Simulation summary

## GaSe, sheet
PBEsol+D3 results
electron affinity: 3.5 eV

## zinc-blende CuCl (F-43m), (110) surface, 5.6 Å film
DFT (PBEsol) results
electron affinity: 3.9 eV

## ε-InSe (P-6m2), sheet, 2L
PBE+D3(BJ) results
electron affinity: 4.6 eV
lab value: InSe (layered, R3m): electron affinity = 4.45 eV (few layers)

## HfTiS2Se2 (Pm), sheet, 1 layer
DFT (PBE) results
electron affinity: 5.5 eV

## In₄Se₃S (C2/m), sheet, 1 ML
PBEsol+D3 results
remark: doubtful
electron affinity: 4.2 eV

## zinc-blende GaAs (F-43m), (110) surface, 4.1 Å film
DFT (PBEsol) results
electron affinity: 3.6 eV
lab value: electron affinity = 4.07 eV (single crystal, (110) face, photoelectric threshold minus gap)

## HfZr₂SnS₈ (Cm), sheet, 2L
PBE+D3(BJ) results
electron affinity: 5.6 eV

## ScInO₃(11-20) surface (R3c), slab thickness = 8.1 Å
DFT (PBEsol) results
electron affinity: 4.5 eV